C24H18NPS (space group P-1), at 1 GPa
functional: RS-DDH
theoretical direct gap Eg,dir: 4.742 eV

Heusler SnPd2Mn
functional: DFT-PBEsol
volume: 15.8 Å³ per atom
measured: volume = 16.25 Å³/atom (diffraction)

Bi2SrO6 (space group P-31m), at 5 GPa
functional: hybrid DFT (HSE06)
volume: 15.1 Å³ per atom
measured: Bi2SrO6 (P-31m) at ambient pressure: volume = 15.77 Å³/atom (diffraction)

BiGaO2S (space group P4mm)
functional: DFT (r2SCAN)
lowest zone-center optical phonon frequency (negative if imaginary): 110.0 cm⁻¹

CaSO (space group Imm2)
functional: DFT-PBEsol
volume: 17.7 Å³ per atom

Au4TaMg3 (space group P4/mmm)
functional: MACE-MPA-0 (machine-learned potential)
volume: 17.7 Å³ per atom

Al4N2AsSb (space group P3m1), at 10 GPa
functional: DFT (r2SCAN)
DOS within ~0.2 eV of EF: 0.243 states/eV per atom

CrMn2ZnO6 (space group R3), +1.5% biaxial strain in the (0001) plane
functional: hybrid DFT (HSE06)
remark: doubtful: the cell's symmetry or starting geometry may have kept it from a lower structure
theoretical band-gap energy: 0.00 eV

Fe2CuAuO4 (space group P-6m2), +2.4% biaxial strain in the (0001) plane
functional: PBEsol+DMFT
max. long-lived d moment (PM state): 4.760 μ_B
largest instantaneous d-shell magnetic moment: 4.783 μ_B

In3As2Sb (space group P-3m1), +1.2% uniaxial strain along [0001]
functional: r2SCAN+D3(BJ)
DOS within ~0.2 eV of EF: 0.443 states/eV per atom

Ru3WNb2Ti2 (space group P4/mmm)
functional: DFT (LDA)
remark: doubtful: it includes the strain energy of another functional's geometry
total energy with respect to the P4mm configuration with 17% unlike-atom pairs: 69.46 meV atom⁻¹

Sn3Si3N8 (space group C2), +1% uniaxial strain along [001]
functional: DFT-PBEsol
hole eff. mass (directional harmonic avg.): 1.443 m_e
energy relative to the unstrained structure: 0.494 meV atom⁻¹
applied uniaxial stress (σ > 0 for tension): 1.393 GPa